Q: What does r²SCAN+rVV10 give for KNa4BaSb3 (P4/mmm)?
A: The computed smallest direct band-gap energy Eg,dir is 0.51 eV.

Task: estimate the HSE06 result for MgZrS2 (P63/mmc).
Answer: computed smallest direct band-gap energy Eg,dir 0.82 eV

Q: What does HSE06 give for monoclinic Li2ZrO3 (C2/c)?
A: The computed smallest direct band-gap energy Eg,dir is 5.52 eV.
Experimentally, it has a smallest direct gap of 5.5 eV (powder, UV-vis diffuse reflectance).

Task: estimate the PBE result for K2S3O10 (C2).
Answer: computed smallest direct band-gap energy Eg,dir 5.00 eV

Q: What does HSE06 give for MgZrN2 (I41/amd)?
A: The computed smallest direct band-gap energy Eg,dir is 1.59 eV.

Q: What does HSEsol give for RbAuI3 (C2/m)?
A: The computed smallest direct band-gap energy Eg,dir is 1.39 eV, the density is 5.46 g/cm^3 and the energy relative to competing phases is -25 meV atom⁻¹.

Q: What does HSE06 give for Li2SrMgP2 (P2/m)?
A: The computed smallest direct band-gap energy Eg,dir is 1.82 eV.

Task: estimate the B3LYP result for ZnTaO3F (Pc).
Answer: computed smallest direct band-gap energy Eg,dir 6.12 eV and density 7.27 g/cm^3